InP(110) slab, 12.5 Å slab
functional: AM05
remark: doubtful: it includes the strain energy of another functional's geometry
surface energy γ: 0.6 J m⁻²
lab value: surface energy 0.86 J/m² (single crystal, (110) face, indentation bend fracture)

HfSiC2 [R3m], neutral Si_Hf center, 28-atom supercell, elemental reference states
functional: revTPSS
remark: doubtful: it includes the strain energy of another functional's geometry
formation enthalpy: 0.3 eV

CoPd5I2 [I4/mmm], 2D sheet, 2L
functional: LDA
electron work function: 4.6 eV

fluorite-type CoSi2 [Fm-3m]
functional: rVV10
remark: doubtful: it includes the strain energy of another functional's geometry
ΔEf: -0.3 eV atom⁻¹
lab value: formation enthalpy -24.6 kcal/mol (298 K)

TiNbO4 [Cmmm], (010) surface, 10.2 Å film
functional: PBEsol
electron work function: 4.3 eV

AlInGa4Se3S3 [Cm]
functional: PBE+D3(BJ)
ΔEf: -0.6 eV atom⁻¹

cubic SiP2(001) slab, 8.5 Å slab
functional: optB86b-vdW
remark: doubtful: it includes the strain energy of another functional's geometry
surface energy γ: 0.8 J m⁻²

FeCo [P-6m2]
functional: SevenNet-l3i5 (machine-learned potential)
cell volume per atom: 11 Å^3/atom
lab value: FeCo (Pm-3m): volume 11.66 Å³/atom (diffraction)

NaLiSb2Se4(010) slab [Cm], 5.7 Å slab
functional: PBEsol
ionisation energy: 4.9 eV

ScNbCo2Sb2(11-20) slab [R3m], 6.3 Å slab
functional: PBE
electron work function: 3.8 eV

TaVRu2(110) slab [P4/mmm], 4.1 Å slab
functional: PBE
density of states within about 0.2 eV of the Fermi energy: 1.260 states/eV per atom

β-Ga2Se3(010) slab, 5.8 Å slab
functional: HSE06@PBE
computed band-gap energy: 2.3 eV
lab value: bulk Ga2Se3 (β, Cc): band gap 1.96 eV (300 K, indirect, electroabsorption)

Na2ZnSnO4(010) slab [C2/m], 7.9 Å slab
functional: PBEsol
CBM depth below vacuum: 3.8 eV

SnSi3Ge4 [P-43m]
functional: PET-OMat-S (machine-learned potential)
Voigt–Reuss–Hill shear modulus: 43.69 GPa
E_VRH: 106.5 GPa
E_mix (ref. SiGe and SnGe, both F-43m): 39.66 meV per atom
ν_VRH: 0.219
empirical Vickers hardness estimate: 6.597 GPa
longitudinal wave velocity of the polycrystalline aggregate: 5.302 km/s

rhombohedral Bi2Te3 [R-3m], 2D sheet, 2L
functional: r2SCAN
CBM depth below vacuum: 4.4 eV
lab value: Bi2Te3 (R-3m): electron affinity 5.2 eV

ZrTiSi2 [Pmc21]
functional: PET-MAD-S 1.6 (machine-learned potential)
cell volume per atom: 16 Å^3/atom

Mo3WS4Te4, sheet
functional: PET-MAD-S 1.6 (machine-learned potential)
ΔEf: -0.5 eV atom⁻¹

SnGeO4(001) slab [P2_1/c], 5.0 Å slab
functional: PBE
CBM depth below vacuum: 6.5 eV

VIr3 [I4/mmm], Ag_Ir center (site 2 of 2), site fraction 1/24
functional: AM05
density of states within about 0.4 eV of the Fermi energy: 0.789 states/eV per atom

CoNiPd2Si8 [Pmmm]
functional: r2SCAN
ρ_calc: 5.415 g/cc
average nearest-neighbor distance: 2.345 Å
a: 3.826 Å
length of lattice vector b: 5.802 Å
length of lattice vector c: 7.669 Å
mean interatomic distance between nickel and its 8 nearest neighbouring atoms: 2.345 Å

GeSiO4 [C2], (001) surface, 12.7 Å film
functional: PBE
remark: doubtful: it includes the strain energy of another functional's geometry
surface energy γ: 1.2 J m⁻²

LiNbO3-type ZnTiO3 [R3c]
functional: PET-OMat-S (machine-learned potential)
cell volume per atom: 11 Å^3/atom

Ti2Nb3N5 [P-6m2]
functional: PET-MAD-S 1.6 (machine-learned potential)
ΔEf: -1.5 eV atom⁻¹

K8SnSi3O12 [Pm]
functional: SevenNet-0+D3(BJ) (machine-learned potential)
ΔEf: -2.2 eV atom⁻¹